When Mg2Cd3S4Se [Imm2] is calculated with DFT-HSE06, the calculated density is 3.938 g/cm^3, the ⟨d_NN⟩ is 2.507 angstrom, the cell length a is 4.142 angstrom, the cell length b is 4.149 angstrom, the unit-cell edge length c is 29.11 angstrom and the avg. NN distance at the Cd site (4 neighbors) is 2.566 angstrom.
When Mn2CoIn [F-43m] (+2.4% biaxial strain in the (001) plane) is calculated with DFT-PBEsol (remark: doubtful), the calculated density is 8.720 g/cm^3, the ⟨d_NN⟩ is 2.600 angstrom, the minimum first-shell distance around Mn is 2.600 angstrom, the maximum distance from Mn to its first-shell neighbors is 2.600 angstrom and the (001) out-of-plane strain is -2.827 %.
We ran DFT-r2SCAN on Ga5N2PSb2 [R3m] (at 7.5 GPa) and found that its calculated density is 6.359 g/cm^3, its ⟨d_NN⟩ is 2.205 angstrom, its minimum first-shell distance around P is 2.302 angstrom, its maximum distance from P to its first-shell neighbors is 2.490 angstrom and its relative volume variation is -13.35 %.
We ran DFT-r2SCAN on TiHf₂VO₈ [C222, orthorhombic] and found that its calculated density is 6.437 g/cm^3, its ⟨d_NN⟩ is 1.961 angstrom, its cell length a is 5.500 angstrom, its cell length b is 10.04 angstrom, its unit-cell edge length c is 5.456 angstrom and its avg. NN distance at the V site (6 neighbors) is 1.951 angstrom.
When MgO (Fm-3m) is measured, the density is 3581 kg/m³ (periclase, X-ray density) and a = 4.22 Å (rock salt, powder XRD). When MgO (magnesium monoxide) is calculated with rev-vdW-DF2, the calculated density is 3.558 g/cm^3, the ⟨d_NN⟩ is 2.111 angstrom, the cell length a is 4.222 angstrom and the avg. NN distance at the Mg site (2 neighbors) is 2.111 angstrom.
We ran DFT-r2SCAN on Mg₂NiGaO₆ [R3, rhombohedral] and found that its calculated density is 4.751 g/cm^3, its ⟨d_NN⟩ is 1.906 angstrom, its cell length a is 5.019 angstrom, its unit-cell edge length c is 13.12 angstrom and its avg. NN distance at the Ni site (6 neighbors) is 1.882 angstrom.
We ran DFT-r2SCAN on MnPdN2 [I-42d] and found that its calculated density is 7.086 g/cm^3, its ⟨d_NN⟩ is 1.861 angstrom, its cell length a is 4.578 angstrom, its unit-cell edge length c is 8.468 angstrom and its avg. NN distance at the Pd site (4 neighbors) is 2.126 angstrom.
When Ga2In2Te5Se [P1] is calculated with DFT-HSE06, the calculated density is 5.410 g/cm^3, the ⟨d_NN⟩ is 2.596 angstrom, the cell length a is 7.401 angstrom, the cell length b is 7.396 angstrom, the unit-cell edge length c is 7.462 angstrom and the avg. NN distance at the In site (4 neighbors) is 2.768 angstrom.